Calculated properties

At the MACE-MPA-0 (machine-learned potential) level, Ta2MoVC4 [C2/m] shows a mean atomic volume of 10.5 Å³ per atom.
At the WC level, Hf2Zr2CN3 [Imm2] shows an electronic density of states near the Fermi level (within about 0.2 eV) of 0.267 states/eV per atom.
According to DFT (PBE), B2 NiSi [Pm-3m] has a K0 of 172 GPa. Experiment gives NiSi (Pnma) a bulk modulus of 165 GPa (powder, 300 K, synchrotron X-ray diffraction in a diamond anvil cell).
According to DFT (PBEsol), ordered ZnSe0.5Te0.5 [R3m] (+2% uniaxial strain along [0001]) has an energy relative to the unstrained structure of 2.593 meV/atom and an applied uniaxial stress (σ > 0 for tension) of 1.752 GPa.
At the CHGNet 0.3.0 (machine-learned potential) level, antiperovskite MgCCo3 [Pm-3m] shows a mean atomic volume of 10.8 Å³ per atom.
According to CHGNet 0.3.0 (machine-learned potential), TaVCo4 [F-43m] (-1.2% uniaxial strain along [001]) has an energy relative to the unstrained structure of 0.539 meV/atom and an applied uniaxial stress (σ > 0 for tension) of -1.145 GPa.
At the GW (G₀W₀@PBE) level, 4H-SiC [P63mc] (+3.6% biaxial strain in the (0001) plane) shows a calculated Eg of 2.71 eV. In experiments on unstrained SiC (4H, P63mc), the band gap is 3.27 eV (indirect).
According to DFT (PBEsol), hcp Co [P63/mmc] has an electronic density of states near the Fermi level (within about 0.2 eV) of 0.839 states/eV per atom, a Fermi velocity averaged over the Fermi surface of 3.784 10⁵ m/s, a spin polarization near EF of -61.19 %, a G_Hill of 120.9 GPa, a Young's modulus (Voigt–Reuss–Hill average) of 311.2 GPa and an elastic stiffness coefficient c11 of 412.7 GPa. As measured, it has a shear modulus of 80 GPa (298 K), a Young's modulus of 207 GPa (hcp, average) and a C11 of 306.3 GPa (hexagonal, single crystal, 298 K).
At the PET-OMat-S (machine-learned potential) level, Ni4Ag5Sn3 [P3m1] (at 3 GPa) shows a mean atomic volume of 16.0 Å³ per atom.
At the rev-vdW-DF2 level, ReSTe [Pm] shows a calculated Eg of 0.00 eV.
According to DFT (PBEsol), rock-salt SrS [Fm-3m] (+1% uniaxial strain along [001]) has a softest optical mode frequency at q = 0 (negative if unstable) of 166.4 1/cm.
At the DFT (PBEsol) level, FeSb3 skutterudite (+4.5% shear strain between [110] and [001]) shows a maximum atom-resolved spin moment of 0.925 Bohr magnetons, an energy relative to the unstrained structure of 5.277 meV/atom and a shear stress τ of 1.586 GPa.
At the r2SCAN meta-GGA level, VNbO2Se2 [Cmmm] (remark: doubtful: it includes the strain energy of another functional's geometry) shows a formation enthalpy of -1.66 eV/atom.
According to DFT (PBE), a nanosheet of ZrTiBi2Br2 (remark: doubtful) has a magnetic moment per atom of 0.03 μB/atom.
According to DFT (PBEsol), vacancy-ordered double perovskite Rb2PdI6 has a lattice constant a of 11.04 Å, a density of 5.124 g cm⁻³ and a mean NN distance of 2.952 Å. As measured, Rb2PdI6 (Fm-3m) has a = 11.185 Å (experimental value quoted from Schüpp et al.).
According to PBE+D3(BJ), H2Sb2HfO6 [P-3m1] has a mean atomic volume of 15.4 Å³ per atom.